Q: What does HSE06 give for InB4P3As2 [Imm2, no. 44]?
A: The density is 4.549 g/cm³, the mean distance to the nearest neighbour is 2.042 Å, the lattice constant a is 3.407 Å, the lattice constant b is 17.34 Å, the lattice constant c is 4.951 Å and the mean distance from the B site to its 4 nearest neighbours is 2.054 Å.

Task: estimate the r2SCAN result for AlPS3Se [P1, no. 1].
Answer: static dielectric constant 7

Experimentally, unstrained BaZnTe2O7 (Ama2) has a volume of 14.12 Å³/atom (296 K, diffraction).
Task: estimate the HSE06 result for BaZnTe2O7 [Ama2, no. 40] (-2% biaxial strain in the (001) plane).
Answer: volume 14 Å³ per atom

Task: estimate the PET-MAD-S 1.6 (machine-learned potential) result for Sc2BiSe [R-3m, no. 166] (on the lattice of In2BiSe).
Answer: lowest optical phonon at the zone centre (negative if imaginary) 80.52 cm⁻¹